When unstrained Si (Fd-3m) is measured, the volume is 20.02 Å³/atom (300 K, diffraction). open-framework Si (Si24) (+0.8% uniaxial strain parallel to [010]) was studied in GGA-PBEsol, where its volume equals 21.7 Å³ per atom.

NaBrF2 in P6_3/mmc was studied in RPA@r2SCAN, where its formation energy equals -1.82 eV per atom.

RbIrS2 in R3m was studied in PET-OMat-S (machine-learned potential), where its shear modulus (Hill average) equals 37.88 GPa, its Young's modulus (Hill average) equals 95.73 GPa, its elastic constant C11 equals 145.3 GPa, its elastic constant C12 equals 44.30 GPa, its elastic constant C13 equals 35.58 GPa and its elastic constant C33 equals 98.29 GPa.

ZnC4H4S4 in C2 was studied in PET-MAD-S 1.6 (machine-learned potential), where its volume equals 16.7 Å³ per atom.

IrYSi3 in I4mm was studied in GGA-PBEsol, where its lattice constant a equals 4.155 Å, its lattice constant c equals 9.738 Å, its density equals 7.219 g/cm³ and its mean distance to the nearest neighbour equals 2.475 Å.

CuNiV2 in P4/mmm was studied in GGA-PBEsol, where its bulk modulus equals 206 GPa.

Within MACE-MPA-0 (machine-learned potential), ZnLaSi in P6_3/mmc is found to have a lowest optical phonon at the zone centre (negative if imaginary) of 84.26 cm⁻¹.

Within r²SCAN, ZnCo2Si in Cmmm is found to have a volume of 10.8 Å³ per atom.

Within r²SCAN, InTlBr3 in R3 is found to have a mean electron effective mass of 0.43 electron masses.

ZnTa5 in P-62m was studied in HSE, where its calculated band gap equals 0.00 eV.

AlAuTa2 in P4/mmm was studied in GGA-PBEsol, where its elastic Debye temperature equals 302.1 K.

Within GGA-PBEsol, Al2GaInP4 in P-42m (remark: without LO-TO splitting) is found to have a highest zone-center phonon frequency of 423 cm⁻¹.